Calculated properties

We ran DFT-r2SCAN on triclinic GaNb2O5 (space group P-1, no. 2) and found that its cell volume per atom is 17 Å³/atom. In experiments on Bi2Se3 (Pnma), the volume is 28.11 Å³/atom (diffraction). When guanajuatite (Bi2Se3) is calculated with DFT-r2SCAN, the cell volume per atom is 30 Å³/atom.